First-principles data

We ran r2SCAN on Al4GaPAs4 (R3m) (shear strain of +1.12% between the [1-100] and [11-20] directions) and found that its calculated smallest direct gap is 1.830 eV. When unstrained Na2NiO2 (Cmc21) is measured, the volume is 11.84 Å³/atom (diffraction). We ran PBEsol on Na2NiO2 (Immm) (-1.5% biaxial strain in the (100) plane) and found that its volume is 11.9 Å³/atom. When delafossite CuSmO2 is calculated with r2SCAN, the magnetic moment is 1.25 μB/atom. When InCuSiTe4 (I-4) is calculated with PBEsol+D3(BJ), the volume is 29.3 Å³/atom. When Pd6RuZn (P4/mmm) is calculated with r2SCAN (remark: doubtful: the run may have ended in a false, metastable or unconverged electronic or spin state), the magnetic moment is 0.00 μB/atom. When HfMnCoSn (F-43m) is calculated with HISS (remark: without LO-TO splitting), the highest zone-center phonon is 280 cm-1. We ran PET-OMat-S (machine-learned potential) on Ta8V (I4/mmm) and found that its lowest optical phonon at the zone centre (negative if imaginary) is 71.76 cm⁻¹. We ran PBEsol on Li3Nb2S11 (C2/c) and found that its lowest optical phonon at the zone centre (negative if imaginary) is 20.24 cm⁻¹.